r2SCAN+U predicts that Rb2MnF4 in I-42m has a volume of 27.0 Å³/atom. r2SCAN+D3 predicts that Mg(OH)2·2H2O in I-4m2 has a volume of 6.5 Å³/atom. r2SCAN+rVV10 gives CsBi2CuS4 in P-3m1 a volume of 28.4 Å³/atom. Experiment gives CsBi2CuS4 (Cmc21) a volume of 26.35 Å³/atom (diffraction). DFT-r2SCAN gives triclinic Mg2Hf5O12 in P-1, No. 2 a volume of 11.5 Å³/atom. r2SCAN+rVV10 predicts that triclinic NiSe2I2Br4 in P-1, No. 2 has a volume of 32.0 Å³/atom. DFT-r2SCAN gives rhombohedral Zr2Pt3Zn in R-3m, No. 166 a volume of 17.1 Å³/atom. DFT-HSE06 gives Lu3TaO4N2 in P1 a volume of 13.6 Å³/atom. r2SCAN+rVV10 gives NiSnAs2O6 in R3 a volume of 13.8 Å³/atom. DFT-r2SCAN gives CaIr3Ga2 in P6/mmm a volume of 17.2 Å³/atom. DFT-r2SCAN gives orthorhombic SrAl2ThO6 in Pmma, No. 51 a volume of 10.8 Å³/atom. r2SCAN+rVV10 predicts that Cr5O9Cl6 in R3 has a volume of 19.9 Å³/atom. DFT-r2SCAN gives AgLaTi2O6 in R32 a volume of 11.7 Å³/atom. r2SCAN+rVV10 gives PbAlF5 in P4/nmm a volume of 11.6 Å³/atom. r2SCAN+rVV10 gives orthorhombic Y3Tc5NiSi6 in F222, No. 22 a volume of 16.6 Å³/atom. r2SCAN+rVV10 predicts that rhombohedral Au3Hg in R-3m, No. 166 has a volume of 18.2 Å³/atom. r2SCAN+rVV10 gives NaAg2SbS3 in Cc a volume of 22.4 Å³/atom. r2SCAN+rVV10 gives orthorhombic Sb2O3 in Cmc2_1, No. 36 a volume of 17.2 Å³/atom. In the lab, Sb2O3 (Fd-3m) shows a volume of 17.10 Å³/atom (diffraction). r2SCAN+rVV10 predicts that trigonal RbC6F in P-3m1, No. 164 has a volume of 12.8 Å³/atom. r2SCAN+U predicts that LiNiF4 in Cmc21 has a volume of 11.2 Å³/atom. DFT-PBE predicts that cubic Fe9Ir7 in Pm-3m, No. 221 has a volume of 13.2 Å³/atom. DFT-r2SCAN gives triclinic NaLiS2O7 in P1, No. 1 a volume of 13.7 Å³/atom. DFT-r2SCAN predicts that LiAsSe2 in R-3 has a volume of 24.2 Å³/atom. In experiments on LiAsSe2 (Cc), the volume is 21.74 Å³/atom (100 K, diffraction). r2SCAN+rVV10 gives TlTa2O4F3 in I4/mcm a volume of 15.2 Å³/atom. r2SCANh predicts that monoclinic SrLaCuH6 in Cm, No. 8 has a volume of 10.9 Å³/atom.